DFT results

orthorhombic Cs2ZnSiTe4 [C222, no. 21]
functional: HSE
theoretical least direct gap: 1.51 eV

triclinic Sr2NiTeO6 [P-1, no. 2]
functional: HSE
theoretical least direct gap: 3.71 eV
experiment: Sr2NiTeO6 (C2/m): band gap = 3.97 eV (powder, diffuse reflectance)

monoclinic SeBrF [P21, no. 4]
functional: r2SCAN+D4
theoretical least direct gap: 0.68 eV

CaMn2TiO6 [R3]
functional: GGA-PBE
theoretical least direct gap: 0.65 eV

tetragonal vanadium antimonate (VSbO4) [I41md, no. 109]
functional: HSE
theoretical least direct gap: 2.32 eV

cubic LiScIn2Cl6 [Fm-3m, no. 225]
functional: HSE
theoretical least direct gap: 4.31 eV

NaBeSb [P63/mmc]
functional: HSE
theoretical least direct gap: 2.13 eV

hexagonal calcium hydroxide chloride (Ca(OH)Cl) [P63mc, no. 186]
functional: r2SCAN+rVV10
theoretical least direct gap: 6.11 eV

rhombohedral HgZnS2 [R3m, no. 160]
functional: r2SCANh
theoretical least direct gap: 1.37 eV
theoretical band gap with spin-orbit coupling: 1.36 eV
density: 6.08 g/cm³
energy above competing phases: 49 meV/atom

cubic lead diiodide (PbI2) [Fd-3m, no. 227]
functional: HSE
theoretical least direct gap: 3.41 eV
experiment: PbI2 (P-3m1): band gap = 2.34 eV (298 K)

SrCrF4 [I4/mcm]
functional: r2SCAN+U
theoretical least direct gap: 3.26 eV

Co3Fe2F15 [C2/c]
functional: r2SCAN+U
theoretical least direct gap: 2.50 eV

Ba2ZnAs2 [Ibam]
functional: HSE
theoretical least direct gap: 1.35 eV

trigonal germanium oxide (GeO2) [P-3m1, no. 164]
functional: r2SCAN+U+rVV10
theoretical least direct gap: 4.09 eV
experiment: GeO2 (rutile, P42/mnm): band gap = 4.6 eV (single crystal, spectroscopic ellipsometry)

NaScF4 [P3]
functional: GGA-PBEsol
theoretical least direct gap: 6.16 eV

Tl2Ag2GeTe4 [Fmm2]
functional: HSE
theoretical least direct gap: 0.91 eV

monoclinic KLa2NiO5 [P21/c, no. 14]
functional: r2SCAN+U
theoretical least direct gap: 1.44 eV

B3 aluminum monophosphide
functional: HSE
theoretical least direct gap: 4.16 eV
density: 2.34 g/cm³
energy above competing phases: -567 meV/atom
experiment: smallest direct gap = 3.6 eV (298 K, at zone centre), density = 2.4 g/cm³ (cubic, 300 K)

cubic PBr4Cl [P-43m, no. 215]
functional: r2SCAN+D4
theoretical least direct gap: 2.97 eV

VF2 [P-31m]
functional: r2SCAN+rVV10
theoretical least direct gap: 2.08 eV

cubic Cs2GeBr6 [Fm-3m, no. 225]
functional: HSEsol
theoretical least direct gap: 1.99 eV
density: 4.46 g/cm³
energy above competing phases: -10 meV/atom

orthorhombic Al2VO4 [Imma, no. 74]
functional: r2SCAN+U
theoretical least direct gap: 1.86 eV

rhombohedral NaAg2AlF6 [R-3, no. 148]
functional: HSE
theoretical least direct gap: 4.71 eV

tetragonal LiPbF3 [P4mm, no. 99]
functional: HSE
theoretical least direct gap: 5.46 eV